Ga8N2As3PSb2 (C2)
functional: PET-MAD-S 1.6 (machine-learned potential)
aggregate shear-wave velocity V_S: 2.943 km/s
Debye temperature from elastic wave velocities: 357.2 K

Fe6Nb6SO23 (P1)
functional: HSE06
remark: not the ground state
calculated widest gap in the density of states around E_F: 1.698 eV
calculated occupied-unoccupied gap: 1.698 eV
largest local spin magnetic moment μ_spin: 4.129 Bohr magnetons

(001)-oriented HfPtPd2 surface (Cmcm), d_slab = 4.6 Å
functional: r²SCAN
D(E) averaged from about 0.2 eV below to about 0.2 eV above E_F: 0.485 states/eV per atom

Cs2RbIn9 (I-4m2)
functional: HSE06
remark: doubtful: it includes the strain energy of another functional's geometry
E_f: -0.20 eV per atom

Mg5Rh4Ga2 (P-1), (001) surface, 14.9 Å film
functional: r2SCAN+D3(BJ)-ATM+SOC
E_vac − E_F: 4.37 eV

Zr4Ni7PdSb4 (P-6m2), closely spaced dopants
functional: HSE06
remark: doubtful: it includes the strain energy of another functional's geometry
pair interaction energy (negative = attractive): -0.004 eV

Nb3WSe8 (Cm), two-dimensional structure, 1-layer slab
functional: OFR2
D(E) averaged from about 0.2 eV below to about 0.2 eV above E_F: 0.547 states/eV per atom

Zr2TiPdNi3As4 (P1), H_i× defect, 33 atoms per supercell, pure elements as reference
functional: PET-OMAD-S (machine-learned potential)
E_form: 0.32 eV

Ti13Si3 (Pmm2), V_Ti× defect (site 7 of 9), 32-atom simulation cell
functional: r2SCAN+rVV10
D(E) averaged from about 0.4 eV below to about 0.4 eV above E_F: 1.020 states/eV per atom

(010)-oriented NiCu2Sn4 surface (C2/m), d_slab = 10.3 Å
functional: vdW-DF2
remark: doubtful: it includes the strain energy of another functional's geometry
γ_surf: 0.49 J/m^2

CrPt2Pd (P4/mmm), Co substituting for Cr, 1 in 8
functional: PBEsol
D(E) averaged from about 0.4 eV below to about 0.4 eV above E_F: 1.241 states/eV per atom
spin polarization near the Fermi level: 36.29 %
total magnetization of the cell: 21 Bohr magnetons
largest local spin magnetic moment μ_spin: 2.770 Bohr magnetons

(010)-oriented RuAl2 surface (Fddd), d_slab = 6.0 Å
functional: TASK
E_vac − E_F: 4.65 eV

Fr2PdBr6 (Fm-3m), neutral Br vacancy, 36-atom cell
functional: r²SCAN
mean radial shift ⟨Δr⟩ of the defect's first neighbours (negative if inward): 0.111 angstrom
maximum host-atom displacement: 0.230 angstrom

LaIr2GeP (P4/nmm), P_Ir× defect (4-fold site), 30 atoms per supercell, pure elements as reference
functional: HSE06
remark: doubtful: it includes the strain energy of another functional's geometry
E_form: 1.38 eV

TaMo3S4Te4 (Pm), I_Te defect (site 3 of 4), 1 out of 8
functional: r2SCAN+rVV10
D(E) averaged from about 0.4 eV below to about 0.4 eV above E_F: 0.231 states/eV per atom

Ru2TaNbC3 (P-1)
functional: PBEsol
E_f: -0.16 eV per atom

Sr2LaFe3O9 (P-3m1), Mn_Fe defect (site 1 of 2), 1 out of 9
functional: PBEsol
D(E) averaged from about 0.4 eV below to about 0.4 eV above E_F: 0.299 states/eV per atom
spin polarization near the Fermi level: -44.63 %
total magnetization of the cell: 29.2 Bohr magnetons
largest local spin magnetic moment μ_spin: 2.662 Bohr magnetons

(100)-oriented Sr2Ca2SbBiO surface (I4mm), d_slab = 11.9 Å
functional: r²SCAN
E_vac − E_F: 3.09 eV

(100)-oriented BaPd2SnSb surface (P4/nmm), d_slab = 4.7 Å
functional: HSE06
E_vac − E_F: 3.67 eV

Mn2Fe2Co (Cm)
functional: HSE06
calculated band gap E_g: 0.00 eV

KInTe2 (I4/mcm), Te_i× defect, 32 atoms per supercell, pure elements as reference
functional: HSE06
remark: doubtful: it includes the strain energy of another functional's geometry
E_form: 1.37 eV

Ba2V2O7 (barium pyrovanadate) (C2/m), (110) face, d_slab = 6.2 Å
functional: GW (G0W0 from r2SCAN)
remark: doubtful
calculated minimum vertical band gap: 6.621 eV
measured: bulk Ba2V2O7 (P-1): band gap 3.09 eV (powder, UV-visible absorption edge)

CuInTe2 (copper indium telluride) (Pmn21), Cu_i× defect, 32 atoms per supercell, pure elements as reference
functional: HSE06
remark: doubtful: it includes the strain energy of another functional's geometry
E_form: 1.08 eV

Cs2ZnCdAs2 (P-4m2)
functional: PBEsol
B_0: 20 GPa

IrPd2Zn5 (I4/mmm), (100) surface, 3.9 Å film
functional: HSE06
remark: doubtful
D(E) averaged from about 0.2 eV below to about 0.2 eV above E_F: 0.335 states/eV per atom

delta′-strontium metasilicate, Ge_Si defect (site 1 of 2), 1 out of 8
functional: PBEsol
calculated widest gap in the density of states around E_F: 4.340 eV
calculated occupied-unoccupied gap: 4.340 eV

Ca6YSe8 (Fm-3m), V_Se× defect (6-fold site), 30 atoms per supercell, pure elements as reference
functional: r2SCAN+D3(BJ)-ATM
E_form: 1.90 eV

(001)-oriented LiCaAs surface (Pnma), d_slab = 7.8 Å
functional: HSE06
calculated band gap E_g: 1.26 eV

Ti3Ni (Imm2), Fe_Ni defect, 1 out of 9
functional: HSE06
D(E) averaged from about 0.4 eV below to about 0.4 eV above E_F: 0.711 states/eV per atom

Sr4Cu2O4BrClI2 (Amm2)
functional: HSE06
remark: doubtful: it includes the strain energy of another functional's geometry
E_f: -1.98 eV per atom

Y3O4Cl (Cmcm), V_Cl× defect, 32 atoms per supercell, pure elements as reference
functional: optB86b-vdW
remark: doubtful: it includes the strain energy of another functional's geometry
E_form: 4.76 eV

MoRuGe (P-6m2)
functional: HSEsol+SOC
D(E) averaged from about 0.2 eV below to about 0.2 eV above E_F: 0.281 states/eV per atom
average Fermi velocity: 6.310 10⁵ m/s